Calculated properties

| Compound | Space group | System | lab value | Functional | Result |
|---|---|---|---|---|---|
| Ta2RuPt | I4/mmm | - | - | r²SCAN | ΔH_f -0.52 eV atom⁻¹ |
| intermetallic TiW2 | P-3m1 | - | - | r²SCAN | bulk modulus 239 GPa |
| rock-salt TiN | Fm-3m | - | volume = 9.49 Å³/atom (diffraction) | MEAM (force field) | cell volume per atom 9.5 Å^3/atom |
| magnesium zinc oxide (MgZnO2) | R-3m | ε_biax = +3% in the (0001) plane | - | PET-MAD-S 1.6 (machine-learned potential) | cell volume per atom 9.9 Å^3/atom |
| HfZrV2N4 | P4/mmm | - | - | GGA-PBEsol | magnetic moment 0.23 Bohr magnetons per atom |
| hafnium titanium carbide (HfTi3C4) | Pm-3m | - | - | GGA-PBEsol | ΔH_f -0.89 eV atom⁻¹ |
| CsCl-type SbIn | Pm-3m | - | SbIn (cubic, F-43m): density = 5.78 g/cm³ | GGA-PBEsol | crystal density 7.576 g/cc; mean nearest-neighbour (NN) spacing 3.229 Å; a-axis length 3.729 Å; average nearest-neighbor distance at the 8-coordinate Sb site 3.229 Å |
| intermetallic CsK2Bi | Fm-3m | - | - | DFT-LDA | computed minimum direct band gap 0.272 eV |
| tantalum titanium carbide (TaTiC2) | P4/mmm | - | - | GGA-PBEsol | intrinsic resistivity at 300 K 13.6 micro-ohm cm |
| ReSTe | F-43m | - | volume = 21.19 Å³/atom (diffraction) | PET-OMAD-S (machine-learned potential) | cell volume per atom 21.1 Å^3/atom |
| Pb2SnS2Se | I4/mmm | - | - | GGA-PBEsol | computed band gap E_g 0.00 eV |
| antifluorite Na2Se | Fm-3m | ε_biax = +1% in the (111) plane | - | PET-OMAD-S (machine-learned potential) | E_strained − E_unstrained 0.733 meV atom⁻¹; ⟨σ_∥⟩ (tension positive) 0.443 GPa |
| rutile-type OsO2 | - | - | - | PET-OMAD-S (machine-learned potential) | lowest zone-centre optic mode frequency (negative when imaginary) 154.1 cm-1 |
| InGaAsP3 | P3m1 | - | - | GGA-PBEsol | density of electronic states g(E) within roughly 0.2 eV on either side of the Fermi level 0.139 states/eV per atom |
| beta-AgI | P6_3mc | - | band gap = 2.8 eV | PBE0 | computed band gap E_g 3.21 eV |
| cesium gold telluride (CsAu3Te2) | P-3m1 | fixed CsAu3Se2 cell | - | r²SCAN | hole eff. mass (directional harmonic avg.) 0.513 mₑ |